Computed values

Cs4Au2AsSb (Amm2) | r2SCAN0 | calculated smallest direct gap: 2.503 eV
Pd4Ag2ZnCd (P4/mmm) | optB86b-vdW | density of states within about 0.2 eV of the Fermi level: 0.261 states/eV per atom
TlC4O2F2 (P-1), +1.5% uniaxial strain along [010] | HSE06 (remark: doubtful: it relaxed to a cell whose proportions differ from the given one's by over 8%) | calculated band gap: 4.5 eV
RbNCO (R3m), on the lattice of KNCO | PBEsol | calculated smallest direct gap: 4.848 eV
beta-SnS (Cmcm), -1% biaxial strain in the (010) plane | optB88-vdW | volume: 25 Å³ per atom [experiment: unstrained SnS (Pnma): volume 24.19 Å³/atom (diffraction)]
C3H6CrN2O6 (P21/m), -2.25% biaxial strain in the (001) plane, other dimensions held | rVV10 (remark: doubtful) | hole mass (harmonic mean over directions): 4.547 m_e
ScTl3C3 (P63/mmc) | PET-OMat-S (machine-learned potential) | shear modulus (Hill average): 36.74 GPa | Young's modulus (Hill average): 96.08 GPa | elastic constant C11: 174.9 GPa | elastic constant C12: 85.20 GPa | elastic constant C13: 44.52 GPa | elastic constant C33: 99.03 GPa
FrCrSe2 (R-3m) | PBEsol | formation energy: -0.7 eV per atom
Sn2In2Te5 (P-3m1) | vdW-DF2 | volume: 37 Å³ per atom
ScYSe3 (P21/m) | HSE06 | formation energy: -2.0 eV per atom
Ba2AlO4 (I4/mmm) | SevenNet-l3i5 (machine-learned potential) | formation energy: -2.5 eV per atom
TaNb3N4 (Cm) | revTPSS | calculated band gap: 0.4 eV